First-principles data

When PtSn2S3Se3 (No. 8) ((001) biaxial strain, ε = +2.4%) is calculated with HSE06@PBE, the computed Eg (direct) is 1.651 eV.

When AlGa2In3N6 (No. 8) (+1% [001] uniaxial strain, lateral dimensions fixed) is calculated with DFT (LDA), the effective mass of electrons is 0.08 m_e.

When CrNbHfN3 (No. 156) (+2% [0001] uniaxial strain) is calculated with DFT-PBE, the magnetization M is 0.39 μB per atom.

We ran PBE+D3 on Sn5PbC6 (No. 156) (remark: doubtful: it includes the strain energy of another functional's geometry) and found that its E_f is 0.83 eV per atom.

We ran DFT-PBEsol on Ga4N3As (No. 160) and found that its computed band gap is 0.00 eV.

We ran PET-OMAD-S+D3(BJ) (machine-learned potential) on Ga2PBr (No. 160) (remark: without LO-TO splitting) and found that its highest-frequency Γ mode without LO–TO splitting is 397 1/cm.

When an ultrathin sheet of Ge4NBr4Cl is calculated with DFT-PBEsol, the mean in-plane stiffness (2D Young's modulus) is 9.31 N/m.

When NiPtFeMn (No. 99) is calculated with DFT-PBE (remark: not the ground state), the unit-cell parameter a is 3.097 Å, the c-axis lattice parameter is 5.581 Å, the ρ is 11.31 g/cm^3 and the mean NN distance is 2.560 Å.

When LaKO2 (P63/mmc) (at 1.5 GPa) is calculated with DFT-PBEsol, the mean atomic volume is 21.3 Å3/atom. Measurements on LaKO2 (R-3m) at ambient pressure find a volume of 18.49 Å³/atom (diffraction).

We ran SevenNet-l3i5+D3(BJ) (machine-learned potential) on BaMgSTe (R3m) (remark: without LO-TO splitting) and found that its highest-frequency Γ mode without LO–TO splitting is 218 1/cm.

We ran r²SCAN+D4 on ZnMg2O3 (No. 164) (+1.6% [0001] uniaxial strain) and found that its ε(0) is 13.9.

We ran DFT-PBE on an ultrathin sheet of HgSnTeSe (+1.5% in-plane uniaxial strain perpendicular to the shortest lattice vector, other dimensions fixed) and found that its strain energy is 1.539 meV per atom and its in-plane uniaxial stress (+ tensile, − compressive) is 0.778 N/m.

We ran rSCAN on SnReS2Te2 (No. 187) and found that its density of states within about 0.2 eV of the Fermi energy is 0.377 states/eV per atom, its electron spin polarization in an energy window around EF is 29.36 % and its largest local magnetic moment (spin contribution) is 0.657 μ_B.

We ran PBE+D3(BJ) on 4H-ZnS (-2.25% (0001) biaxial strain, out-of-plane dimension fixed) and found that its strain energy is 10.85 meV per atom and its average of the two in-plane principal stresses (tension taken as positive) is -4.217 GPa.

We ran vdW-DF-cx on HgPbTe2 (No. 166) and found that its lowest zone-center optical phonon frequency (negative if imaginary) is 49.26 1/cm.

We ran HSE06@PBE on zinc-blende BAs ((001) biaxial strain, ε = -0.5%) and found that its computed band gap is 1.79 eV. As measured, unstrained BAs (F-43m) has a band gap of 1.8 eV (approximate value).